## PtCuAl4 (space group P4/mmm, no. 123)
PBEsol results
average volume per atom: 16 Å³ per atom

## AlInN2 (space group Cm, no. 8)
MACE-MPA-0 (machine-learned potential) results
average volume per atom: 13 Å³ per atom

## VNbAs2Br2 (space group Cm, no. 8)
PBE+D3(BJ) results
average volume per atom: 21 Å³ per atom

## PtPdGeSi (space group Pmn21, no. 31)
MACE-MPA-0 (machine-learned potential) results
average volume per atom: 16 Å³ per atom

## GaAlN2 (space group P3m1, no. 156)
PET-OMat-S (machine-learned potential) results
average volume per atom: 11 Å³ per atom

## YTaW4 (space group F-43m, no. 216)
MACE-MPA-0 (machine-learned potential) results
average volume per atom: 19 Å³ per atom

## Pt3Ge2 (space group Cmcm, no. 63)
PET-OMat-S (machine-learned potential) results
average volume per atom: 17 Å³ per atom
measured: Pt3Ge2 (Pnma): volume 15.83 Å³/atom (diffraction)

## Y2Al3In3N8 (space group Cmm2, no. 35)
PET-OMAD-S (machine-learned potential) results
average volume per atom: 14 Å³ per atom